BaTiO3 (C2221, orthorhombic), holes / HSE06 with spin–orbit coupling / thermoelectric power at 600 K and a carrier density of 1e+18 cm⁻³ 738 uV/K / thermoelectric power at 600 K and a carrier density of 1e+19 cm⁻³ 540 uV/K / thermoelectric power at 600 K and a carrier density of 1e+20 cm⁻³ 346 uV/K / thermoelectric power at 600 K and a carrier density of 1e+21 cm⁻³ 182 uV/K
Ba2RhTeO6 (R-3m) / HSE06 with spin–orbit coupling / intrinsic thermopower at 900 K 645 uV/K
PbSnTe2 (R-3m, rhombohedral), mobile electrons / HSE06 with spin–orbit coupling / thermoelectric power at 300 K and a carrier density of 1e+18 cm⁻³ -184 uV/K / thermoelectric power at 300 K and a carrier density of 1e+19 cm⁻³ -92 uV/K / thermoelectric power at 300 K and a carrier density of 1e+20 cm⁻³ -52 uV/K
Nb3S4 (P63/m, hexagonal), S 2p3/2 XPS peak / HSE06 / binding energy below the Fermi energy 161.63 eV
orthorhombic PrBO3 / r2SCAN / specific heat at constant volume at 298 K 0.413 J/g·K
natrochalcite-type NaCo2Mo2O10H3 / r2SCAN+U (remark: has imaginary modes; without LO-TO splitting) / highest-frequency Γ mode without LO–TO splitting 3470 1/cm
Zr2RuPdSb2 (I-42d, tetragonal), mobile electrons / r2SCAN with spin–orbit coupling (remark: The undoped crystal's own electrons and holes change the coefficient by 10 μV/K or more up to 10¹⁸ per cm³ at 900 K, and the second set's often at heavier doping and lower temperature too. Those values hang on the gap, and on giving electrons and holes the same relaxation time. HSE06 gives these bands a gap of 1.14 eV) / maximum power factor per unit relaxation time (PF/τ) at 300 K 7.2 ×10¹⁰ W/(m K² s) / maximum power factor per unit relaxation time (PF/τ) at 600 K 19 ×10¹⁰ W/(m K² s) / maximum power factor per unit relaxation time (PF/τ) at 900 K 33 ×10¹⁰ W/(m K² s)
TiMnIrGe (F-43m), at 300 K / r2SCAN / cubic anharmonicity of the forces at classical thermal amplitudes as a percentage of the harmonic term 12 / four-phonon share of heat-carrying phonon scattering in per cent 4 / coherence contribution to lattice thermal conductivity in percent 0.00
La2MgMoO6 (P21/c, monoclinic) / r2SCAN+U and HSE06 / frequency of the most intense IR-active phonon 359 1/cm / IR intensity of the most intense mode 931 km/mol / total infrared intensity 9598 km/mol / ω_LO,max 679 1/cm
PdSnS (Pca21) / r2SCAN / Pd RMS displacement per axis at 0 K 0.035 Å / Sn RMS displacement per axis at 0 K 0.036 Å / S RMS displacement per axis at 0 K 0.048 Å
Cu2HgI4 (P-42m) / HSE06 / ε_inf 5.48 / refractive index n 2.34 / birefringence 0.055 / sub-bandgap reflectance 0.161 / electronic dipole polarizability 32.5 Å³ per formula unit [measured: Cu2HgI4 (I-42m): refractive index = 2.168 (film, at 1064 nm)]
RuC4O4F6 (P-1, triclinic) / r2SCAN+rVV10 (remark: without LO-TO splitting) / highest-frequency Γ mode without LO–TO splitting 1638 1/cm
ZnTa2O6 (Imm2), at 300 K / r2SCAN / median phonon mean free path for heat conduction 13 nm / median group velocity of heat-carrying phonons 3.0 km/s / median lifetime of heat-carrying phonons 3.9 ps
Y2C electride / r2SCAN+rVV10 / magnetic moment 0.10 μ_B/atom
CrO (Cccm, orthorhombic), for T = 600 K / r2SCAN+U / lattice thermal conductivity (κ_l) along [100] 21 W m-1 K-1 / LTC along the b-axis 21 W m-1 K-1 / lattice part of the thermal conductivity along c 19 W m-1 K-1
SrLa2S2F4 (I4/mmm), electrons / HSE06 with spin–orbit coupling / thermoelectric power at 900 K and a carrier density of 1e+18 cm⁻³ -572 uV/K / thermoelectric power at 900 K and a carrier density of 1e+19 cm⁻³ -374 uV/K / thermoelectric power at 900 K and a carrier density of 1e+20 cm⁻³ -182 uV/K